monoclinic ordered Hf0.5Zr0.5 in C2/m, #12
functional: PW91
remark: doubtful: it includes the strain energy of another functional's geometry
ΔH_mix from the P63/mmc end members Hf and Zr: 1.727 meV per atom

alpha-cristobalite SiO2 (1 0 0), t_film = 7.6 Å
functional: PBEsol
conduction band minimum below the vacuum level: 2.42 eV
expt.: SiO2 (amorphous): electron affinity = 0.9 eV (300 K, approximate)

monoclinic ordered Hf0.75Zr0.25Se2 in C2/m, #12, 2D sheet, thickness of 2 layers
functional: PBE0@PBE
computed electronic band gap: 1.95 eV

tetragonal ordered KBr0.5Cl0.5 in P4/mmm, #123, neutral Br vacancy, simulation box of 32 atoms
functional: PW91
computed widest DOS gap near the Fermi level E_F: 3.533 eV
computed highest occupied to lowest unoccupied eigenvalue gap: 0.105 eV

monoclinic YBi2SbS6 in Cm, #8, 2D sheet, number of layers: 1
functional: PBE+D3(BJ)
remark: doubtful
VBM depth below vacuum: 5.92 eV

tetragonal Cu2Sb (0 0 1) in P4/nmm, #129, t_film = 6.2 Å
functional: PBE
surface energy γ: 0.39 J/m2

Co2PBr in P-6m2, (11-20) surface, 8.0 Å film
functional: PBEsol
⟨d_NN⟩: 2.203 angstrom
height difference between the highest and lowest nuclei in the film: 7.941 angstrom
shortest nearest-neighbor distance: 2.121 angstrom

SrCaHfSnO6 in I-4
functional: PBEsol
volume per atom: 13.0 Å3/atom

Ga7AsSb6 in R3m, Se substituting for Sb (site 2 of 6), 16.7% Se
functional: r2SCAN
density of states N(E) averaged over approximately E_F ± 0.4 eV: 0.135 states/eV per atom

tetragonal TiAl2 in I4_1/amd, #141
functional: PBEsol
a-axis length: 3.935 angstrom
lattice constant c: 24.11 angstrom
expt.: a = 3.971, c = 24.313 Å (r-TiAl2, HfGa2 type)

rhombohedral NaYF4 in R-3m, #166
functional: vdW-DF
volume per atom: 14.9 Å3/atom

Bi2InSbTe3Se3 in Cm
functional: PBE+D3(BJ)
a-axis length: 19.74 angstrom
length of lattice vector b: 4.201 angstrom
lattice constant c: 7.315 angstrom
density: 7.076 g/cm^3
⟨d_NN⟩: 2.861 angstrom
angle β between the conventional lattice vectors a and c: 99.59 °

rhombohedral AlGaO3 in R3c, #161
functional: B3LYP
computed electronic band gap: 6.13 eV
expt.: AlGaO3 (alloy, R-3c): band gap = 6.45 eV (film, XPS energy-loss onset)

Ba2SrSi6 in P-3m1
functional: PET-OMat-S (machine-learned potential)
bulk elastic modulus: 52 GPa

InGaSSe in R3m
functional: optB86b-vdW
hole eff. mass (directional harmonic avg.): 0.263 m₀

trigonal Ta2AgCu3 in P3m1, #156, neutral antisite Cu on the Ag sublattice, simulation box of 24 atoms
functional: optB88-vdW
density of states N(E) averaged over approximately E_F ± 0.4 eV: 0.570 states/eV per atom